DFT results

PBE+D3(BJ) gives 2H-tungsten diselenide (+0.5% biaxial strain in the (0001) plane) an electron effective mass of 0.46 mₑ.
PET-OMat-S (machine-learned potential) predicts that SnCs4S4 in No. 215 has a formation energy of -1.00 eV atom⁻¹.
PBE gives Zn3CaO4 in No. 38 (remark: doubtful) a hole effective mass (harmonic mean over directions) of 0.644 mₑ.
PBEsol predicts that Mn2Y2O3S3 in No. 115 has a magnetization M of 0.73 μB/atom.
PBE predicts that P2TeO8 in No. 58 (+1.5% biaxial strain in the (001) plane) has a strain-induced change in total energy of 1.148 meV per atom and a mean in-plane stress (negative in compression) of 1.347 GPa.
Experimentally, unstrained Sr3MgPtO6 (R-3c) has a volume of 13.56 Å³/atom (293 K, diffraction). PET-MAD-S 1.6 (machine-learned potential) predicts that Sr3MgPtO6 in R-3c (-1.6% uniaxial strain along [1-100]) has a volume of 13.4 A^3/atom.
HSE06@PBE gives AlGa2InO6 in No. 146 a theoretical Eg of 4.31 eV.
MS2 predicts that a sheet of GeSe (+1.6% biaxial strain in its plane) has an ionization energy of 4.76 eV.